Computed values

Task: estimate the PET-OMat-S (machine-learned potential) result for Ta5Rh in P4/mmm (-2% biaxial strain in the (001) plane).
Answer: volume 17 A^3/atom

Q: What does LDA+U+SOC give for zinc telluride in P42/mnm, #136 (remark: without LO-TO splitting)?
A: The highest Γ-point phonon frequency is 205 cm^-1.
Experiment gives ZnTe (zinc blende, F-43m) a highest zone-centre phonon of 177 cm⁻¹ (single crystal, 300 K, off-resonance Raman).

Task: estimate the DFT-r2SCAN result for CuIn in C2/m, #12.
Answer: E_f 0.0 eV/atom

Q: What does DFT-HSE06 give for Cr4Ru in I4/m, #87 (ε_biax = -1% in the (001) plane)?
A: The DOS near EF (about ±0.2 eV) is 0.695 states/eV per atom, the strain energy is 4.410 meV atom⁻¹ and the avg. in-plane stress (+ = tension) is -6.351 GPa.